| Compound | Symmetry | System | Method | Remark | Result | observed |
|---|---|---|---|---|---|---|
| Ta | Im-3m | - | optB88-vdW | - | bulk modulus 199 GPa | bulk modulus = 200 GPa (bcc) |
| seligmannite PbCuAsS3 | - | - | r2SCAN+D3 | - | lattice constant a 7.590 Å; lattice constant b 8.051 Å; lattice constant c 8.770 Å | a = 7.636, b = 8.081, c = 8.747 Å (diffraction, on the paper's own axes) |
| magnesium aluminum oxide spinel | Fd-3m, No. 227 | on the r2SCAN structure | r2SCAN with independent particles and HSE06's gap, at long wavelengths | - | refractive index 1.67; birefringence 0.000 | refractive index = 1.723 (spinel, at 589 nm, approximate value) |
| AgTe | Pnma | - | revPBE | it relaxed far from the starting structure | lattice constant a 20.526 Å; lattice constant b 9.004 Å; lattice constant c 4.945 Å | a = 20.1, b = 8.882, c = 4.614 Å (diffraction, on the paper's own axes) |